DFT results

formula & symmetry & case & theory & result & experimental value \\
\hline
BaBe(OH)$_{4}$ & I4cm & compare: mixture & DFT (PBE) & equilibrium volume V$_{0}$ (GGA-PBE) 10.27 Å^3/atom; PBE formation energy -1.729 eV/atom & - \\
NaC$_{6}$ & P6$_{3}$/mmc & compare: mixture & DFT (PBE) & equilibrium volume V$_{0}$ (GGA-PBE) 10.90 Å^3/atom; PBE formation energy 0.037 eV/atom & - \\
Cs$_{3}$Zr$_{2}$Cl$_{9}$ & R$\bar{3}$c & compare: mixture & DFT (PBE) & equilibrium volume V$_{0}$ (GGA-PBE) 33.52 Å^3/atom; PBE formation energy -1.971 eV/atom & - \\
KNiBr3 & P63/mmc & compare: mixture & DFT (PBE) & equilibrium volume V$_{0}$ (GGA-PBE) 29.06 Å^3/atom; PBE formation energy -0.920 eV/atom; PBE maximum on-site magnetic moment 1.38 Bohr magnetons & - \\
Ba$_{3}$MoO$_{6}$ & P2$_{1}$/c & compare: mixture & DFT (PBE) & equilibrium volume V$_{0}$ (GGA-PBE) 17.17 Å^3/atom; PBE formation energy -2.556 eV/atom & - \\
gamma-MnO2 & C2/m & compare: elements & DFT (PBE) & equilibrium volume V$_{0}$ (GGA-PBE) 9.86 Å^3/atom; PBE formation energy -1.674 eV/atom; PBE maximum on-site magnetic moment 2.35 Bohr magnetons & volume 9.73 Å³/atom (diffraction); MnO2 (β, P42/mnm): formation enthalpy -520 kJ/mol (298.15 K) \\
SbBO$_{3}$ & Pna2$_{1}$ & compare: mixture & DFT (PBE) & equilibrium volume V$_{0}$ (GGA-PBE) 15.19 Å^3/atom; PBE formation energy -1.811 eV/atom & - \\
demicheleite-(Cl) (BiSCl) & - & compare: mixture & DFT (PBE) & equilibrium volume V$_{0}$ (GGA-PBE) 29.96 Å^3/atom; PBE formation energy -0.680 eV/atom & volume 25.33 Å³/atom (diffraction), formation enthalpy -208 kJ/mol (give or take 0.023, at 298 K, from decomposition pressures) \\